Compound & Symmetry & Case & Theory & Remark & Result & measured \\
\hline
ordered W0.75Mo0.25Se2 & P-6m2, hexagonal & - & r²SCAN+rVV10 & - & net magnetic moment μ 0.00 μ_B/atom & - \\
Sc3MgRu4 & Im-3m, cubic & - & r²SCAN & - & average volume per atom 15.9 Å^3/atom & - \\
Cs2Au3Br & P-3m1 & (10-12) surface & r²SCAN+rVV10 & - & vacuum work function 2.79 eV & - \\
cubic nickelous oxide & - & temperature: 300 & Boltzmann equation in PET-OMat, on a structure that the potential relaxed and DFT didn't & without scattering by spins & isotropic average of the lattice thermal conductivity κl at room temperature from MLP-based BTE calculations 32.55 W m⁻¹ K⁻¹; lattice thermal conductivity along the most conductive direction at room temperature from the Boltzmann transport equation with a machine-learned potential 32.55 W m⁻¹ K⁻¹; smallest principal value of the MLIP-based BTE lattice thermal conductivity tensor at room temperature 32.55 W m⁻¹ K⁻¹; anisotropy factor κ_lat(max)/κ_lat(min) at room temperature from the BTE with MLIP force constants 1.00; κL,avg (300 K, isotopically pure, BTE, MLIP) 33.32 W m⁻¹ K⁻¹; a-axis lattice thermal conductivity at room temperature (BTE, machine-learned potential) 32.55 W m⁻¹ K⁻¹ & thermal conductivity 30 W/(m K) (300 K), thermal conductivity 45 W/(m K) (298 K) \\
W2Si3As3SeS3 & P-6, hexagonal & - & r²SCAN+rVV10 & - & computed direct band gap 1.17 eV & - \\
Sr3BiN & P63/mmc, hexagonal & - & r²SCAN+rVV10 & - & heat of formation -1.11 eV per atom & - \\
CeHfTaO6 & P312, trigonal & - & HSE & the magnetic order is undecided & net magnetic moment μ 0.11 μ_B/atom & - \\
Sc2Ir5Ge & Pbam, orthorhombic & - & r²SCAN & - & average volume per atom 15.0 Å^3/atom & - \\